Calculated properties

We ran PBEsol on CaLa2Se3 (P-3m1) and found that its N(E) within ~0.2 eV of EF is 0.461 states/eV per atom, its isotropic shear modulus μ (Hill approximation) is 34.52 GPa, its Young's modulus (Voigt–Reuss–Hill average) is 88.11 GPa, its elastic stiffness constant C11 is 108.0 GPa, its elastic stiffness constant C12 is 35.63 GPa and its elastic stiffness constant C13 is 52.31 GPa.
We ran mTASK on cubic K2HgSe (Fm-3m, no. 225) and found that its calculated lowest direct bandgap is 3.922 eV.
We ran PBEsol on rock-salt BaO (Fm-3m) (+0.5% biaxial strain in the (001) plane) (remark: doubtful: two programs disagree under PBEsol; without LO-TO splitting) and found that its highest phonon wavenumber at q = 0 (without LO–TO splitting) is 111 1/cm. Experiment gives unstrained BaO (Fm-3m) a highest zone-centre phonon of 146 cm⁻¹ (infrared TO mode).
When hexagonal CsAgTe (P-6m2, no. 187) is calculated with HSE06, the electron band mass is 0.14 mₑ.
When ThOHCl (R-3m) is calculated with HSE06+D3(BJ), the calculated electronic band gap is 5.2 eV.
When tetragonal Ge3Si2C (I-4m2, no. 119) (at 2.5 GPa) is calculated with GFN1-xTB (tight binding), the V/N is 19 Å^3/atom.
We ran r²SCAN on monoclinic TaNbPd10 (C2/m, no. 12) and found that its V/N is 15 Å^3/atom.
When CaI2 (P-62m) is calculated with PBEsol, the lowest q = 0 optical phonon frequency ν_opt (minus sign if imaginary) is -31.44 1/cm, the ε∞ (isotropic average) is 5.423, the long-wavelength refractive index n∞ averaged over polarisation directions is 2.329 and the optical birefringence (extraordinary minus ordinary) is -0.022. In experiments on CaI2 (P-3m1), the refractive index is 1.8 (at 410 nm).
When tetragonal RbCu4S3 (P4/mmm, no. 123) is calculated with PET-OMAD-S (machine-learned potential), the isotropic shear modulus μ (Hill approximation) is 18.64 GPa, the Young's modulus (Voigt–Reuss–Hill average) is 49.58 GPa, the elastic stiffness constant C11 is 87.14 GPa, the elastic stiffness constant C12 is 26.50 GPa, the elastic stiffness constant C13 is 38.42 GPa and the elastic stiffness constant C33 is 59.53 GPa.
We ran HSE06 on tetragonal Pb2SSe (I41/amd, no. 141) and found that its unit cell dimension a is 6.075 Å, its unit-cell parameter c is 12.14 Å, its theoretical density is 7.790 g/cm^3, its average nearest-neighbor distance is 2.980 Å, its shortest S–X distance (X in the first shell) is 2.960 Å and its first-shell S bond distance (max.) is 3.039 Å.
When PdPtGe (P63mc) is calculated with r2SCAN+D3(BJ)-ATM, the N(E) within ~0.2 eV of EF is 0.310 states/eV per atom.
When rhombohedral Zn2STe (R3m, no. 160) (+1.8% shear strain between [0001] and [1-100]) is calculated with r²SCAN (remark: without LO-TO splitting), the highest phonon wavenumber at q = 0 (without LO–TO splitting) is 326 1/cm.
When hexagonal ScZr2Ga6 (P6/mmm, no. 191) is calculated with HSE06, the N(E) within ~0.2 eV of EF is 0.285 states/eV per atom.
When trigonal Mg3Cd3Se2Te4 (P3m1, no. 156) (+1% biaxial strain in the (0001) plane) is calculated with HSE06, the calculated electronic band gap is 1.8 eV.
We ran HSE06 on Cd2Al (P-62m) and found that its calculated electronic band gap is 0.0 eV.
We ran optPBE-vdW on cubic Fr2MoAgBr6 (Fm-3m, no. 225) (remark: without LO-TO splitting) and found that its highest phonon wavenumber at q = 0 (without LO–TO splitting) is 195 1/cm.
When orthorhombic VIr is calculated with SG4 (remark: doubtful: the average over energy may be far from the value at the Fermi level itself, and can even change the other way), the N(E) within ~0.2 eV of EF is 0.678 states/eV per atom.
We ran HSE06 on Ga6N2Sb3As (P1) (remark: doubtful: it includes the strain energy of another functional's geometry) and found that its ΔE_mix vs. Imm2 Ga3NAs2 and Imm2 Ga3NSb2 is 16.64 meV/atom.
We ran PBEsol on orthorhombic Cd5S2Se3 (Imm2, no. 44) and found that its lowest q = 0 optical phonon frequency ν_opt (minus sign if imaginary) is 34.21 1/cm, its directionally averaged lattice thermal conductivity κL at 300 K is 7.903 W/(m K) and its isotopically pure lattice thermal conductivity κ_pure at 300 K, averaged over x, y and z is 8.106 W/(m K).
When orthorhombic Ba3Ti2O7 (Fmm2, no. 42) (-1.5% uniaxial strain along [010]) is calculated with r²SCAN, the calculated lowest direct bandgap is 3.041 eV.
When ScGaTe3 (Cmc21) is calculated with r2SCAN+D3(BJ), the theoretical density is 5.316 g/cm^3, the average nearest-neighbor distance is 2.666 Å, the unit cell dimension a is 4.138 Å, the cell parameter along the b axis is 21.88 Å, the unit-cell parameter c is 6.864 Å and the mean Ga-site bond distance (CN = 4) is 2.631 Å.
We ran MACE-MPA-0 (machine-learned potential) on C40 vanadium disilicide (+2% biaxial strain in the (11-20) plane) (remark: without LO-TO splitting) and found that its highest phonon wavenumber at q = 0 (without LO–TO splitting) is 365 1/cm.
We ran PBEsol on tetragonal InGa4P5 (I-4m2, no. 119) and found that its B0 is 81 GPa.
We ran HSE06 on La3SbBi2 (P-3m1) (remark: without LO-TO splitting) and found that its highest phonon wavenumber at q = 0 (without LO–TO splitting) is 148 1/cm.